Simulation summary

r2SCANh gives SnTiBa<sub>2</sub>O<sub>6</sub> in #225 (+1.2% isotropic strain within the (001) plane) a computed band gap of 4.11 eV.
PBE0@PBE predicts that InGa2N3 in R3 (-1.2% biaxial strain in the (0001) plane) has a computed band gap of 2.42 eV.
r²SCAN predicts that BaSr2Sn3O6 in C2 has a computed band gap of 0.39 eV.
Experimentally, unstrained K2SiF6 (Fm-3m) has an optical gap of 9.6 eV (powder, 7.3 K, exciton peak in synchrotron VUV luminescence excitation spectrum). B3LYP gives cubic potassium hexafluorosilicate in #225 (+1% isotropic strain within the (001) plane) a computed band gap of 9.50 eV.
HSE06 predicts that an isolated sheet of Hf<sub>4</sub>S<sub>3</sub>Te<sub>3</sub>Se<sub>2</sub> (biaxial in-plane strain ε = -2%) (remark: doubtful: the step to a band edge, which was taken from another method's bands, may not hold here) has a computed band gap of 0.00 eV.
AM05 predicts that ordered W<sub>0.875</sub>Mo<sub>0.125</sub> in #12 (-2.4% isotropic strain within the (001) plane) has a computed band gap of 0.00 eV.
Experimentally, unstrained Be2KBO3F2 (R32) has an optical gap of 8.43 eV (UV absorption edge). HSE06@PBE predicts that Be<sub>2</sub>KBO<sub>3</sub>F<sub>2</sub> in #155 (under uniaxial strain of -1.6% in the [11-20] direction) has a computed band gap of 7.96 eV.
PBE0 predicts that MnMgSe<sub>2</sub> in #115 has a computed band gap of 4.08 eV.